We ran MACE-MPA-0 (machine-learned potential) on Ti2Cu3 (C2/m, monoclinic) (keeping the Ti2Pd3 lattice) (remark: without LO-TO splitting) and found that its top optical phonon is 191 cm-1.
When Ba3La (P-6m2, hexagonal) (keeping the Ba3Sr lattice) is calculated with HISS (remark: without LO-TO splitting), the top optical phonon is 73 cm-1.
When Ag2SiTe3 (Imm2, orthorhombic) is calculated with PBEsol (remark: without LO-TO splitting), the top optical phonon is 350 cm-1.
When ordered Ti0.5Hf0.5S0.5Se1.5 (P3m1, trigonal) is calculated with rVV10 (remark: without LO-TO splitting), the top optical phonon is 305 cm-1.
Experiment gives ZnS (F-43m) a highest zone-centre phonon of 277.5 cm⁻¹ (16 K, Raman scattering). When ZnS (P3m1) is calculated with Stillinger-Weber (force field) (remark: without LO-TO splitting), the top optical phonon is 474 cm-1.
When BaZnSi (P6_3/mmc, hexagonal) is calculated with MACE-MPA-0 (machine-learned potential) (remark: without LO-TO splitting), the top optical phonon is 214 cm-1.
When ZrV5Ga2N2 (Amm2, orthorhombic) is calculated with PBEsol (remark: without LO-TO splitting), the top optical phonon is 631 cm-1.
When Ag2TiSeTe2 (Cmc21) is calculated with PBEsol (remark: without LO-TO splitting), the top optical phonon is 320 cm-1.